* Ru₄NiSi₅(1 0 0) surface (C2/m), d_slab = 11.7 Å: HISS calculated bandgap 0.00 eV
* Au₂Al(0 1 0) surface (Cmc2₁), d_slab = 4.4 Å: HISS calculated bandgap 0.00 eV [experiment: bulk Au2Al (phase not stated): band gap = 0 eV (metallic, no gap)]
* Ni6Ge2Si (P-62m), (10-10) surface, 5.6 Å film: HSE12s calculated bandgap 0.00 eV
* La₃FeC₃(1 0 0) surface (Cmcm), d_slab = 8.6 Å: PBEsol calculated bandgap 0.00 eV
* Ta₅W₄(1 1 0) surface (I4/mmm), d_slab = 20.5 Å: HISS calculated bandgap 0.00 eV
* TiMnO4 (P2/c), (001) surface, 4.9 Å film: r2SCAN+rVV10 (remark: not the ground state) calculated bandgap 1.09 eV
* YCu4Al2 (I4/mmm), (101) surface, 4.0 Å film: HSE06 calculated bandgap 0.00 eV
* TiMnCrO6 (P312): EV93 (remark: not the ground state) calculated bandgap 0.00 eV
* ZrTiC2 (R-3m), (11-20) surface, 9.5 Å film: PBEsol calculated bandgap 0.00 eV
* BaSrTa₂N₂O₄ (Cm): SOGGA11-X calculated bandgap 3.21 eV [experiment: BaSrTa2N2O4 (alloy, Pm-3m): band gap = 1.95 eV (diffuse reflectance)]
* Ta₅Nb₃N₁₂ (Pm): HISS calculated bandgap 0.00 eV
* CdI2-type CaI2 (P-3m1), sheet, 2 layers: HSE12 calculated bandgap 5.34 eV [experiment: bulk CaI2 (P-3m1): band gap = 6.0 eV]
* LaCoN3 (C2/m), (010) surface, 6.0 Å film: r2SCAN (remark: doubtful: the gap is so narrow that the bands may be crossed or inverted) calculated bandgap 0.03 eV
* Sc2ZrO (P63/mmc), (10-10) surface, 8.2 Å film: r2SCAN calculated bandgap 0.00 eV
* Al₃GaSi₂O₁₀ (Cm): GW (G0W0@HSE06) calculated bandgap 8.01 eV
* ZnBi₂O₄(0 1 0) surface (C2/m), d_slab = 8.5 Å: r2SCAN calculated bandgap 2.38 eV